Simulation summary

B2 PdCu [Pm-3m], -1.5% biaxial strain in the (111) plane, other dimensions held / HISS / lowest zone-center optical phonon frequency (negative if imaginary): 213.8 cm-1
AsCoPd [#216], lattice fixed to that of RuPdAs / HSE06 / net spin moment: 0.57 Bohr magnetons per atom
AlHf [#63], lattice fixed to that of HfNi / LDA / D(E) averaged from about 0.2 eV below to about 0.2 eV above EF: 0.572 states/eV per atom / average band velocity magnitude at EF: 4.771 10⁵ m/s
AsF8MgO2V [#8] / DD-RSH-CAM / calculated direct gap Eg,dir: 8.046 eV
Ge3Nb2Si5W2 [#99] / HSEsol / calculated energy gap: 0.00 eV
AgAlSnS4 [I-4], on the lattice of AgAlSnSe4 / r2SCAN / average nearest-neighbour interatomic distance: 2.369 angstrom / average distance from the S site to its 3 nearest neighbors: 2.468 angstrom
TaSiAs [P4/nmm] / PBEsol / average volume per atom: 15.8 A^3/atom; vs measured: volume = 16.03 Å³/atom (diffraction)
IrTi3Zr2 [#166] / MACE-MPA-0 (machine-learned potential) / arithmetic mean of the Voigt and Reuss shear moduli: 51.81 GPa / modulus of elasticity (Hill average): 137.5 GPa / C11: 192.3 GPa / C12: 78.78 GPa / C13: 110.2 GPa / C33: 227.6 GPa
Cr2FeMo [#225] / PBEsol+SOC (remark: not the ground state) / D(E) averaged from about 0.2 eV below to about 0.2 eV above EF: 1.158 states/eV per atom / highest spin moment of any atom: 2.139 μ_B / largest magnitude of the atomic orbital moment μL: 0.058 μ_B
MnP-type PtGe [Pnma], +1.5% biaxial strain in the (100) plane, other dimensions held / SevenNet-0 (machine-learned potential) (remark: without LO-TO splitting) / top zone-centre optical mode: 192 cm-1
AlCl2I [C2/m], on the lattice of GaCl2I / GLLB-SC / calculated energy gap: 6.51 eV
As2ScV2Zr [#107] / r2SCAN / D(E) averaged from about 0.2 eV below to about 0.2 eV above EF: 0.418 states/eV per atom
Ag3AuGa2La2Mg2 [#5] / r2SCAN+SOC / heat of formation: -0.42 eV atom⁻¹
SiSn2Ti6 [#189] / PBEsol / C33: 156.8 GPa / C44: 77.33 GPa / νH: 0.285 / polycrystalline longitudinal sound velocity: 5.963 km/s / speed of sound (shear waves, polycrystal): 3.271 km/s / Debye temperature ΘD from the average sound velocity: 418.5 K
AlBGa3P5 [#160] / r2SCAN / heat of formation: -0.39 eV atom⁻¹
Ba2Ga2Al2Se5S3 [P1] / r2SCAN / ε∞ (isotropic average): 4.775 / n_avg (long-wavelength limit, mean over directions): 2.185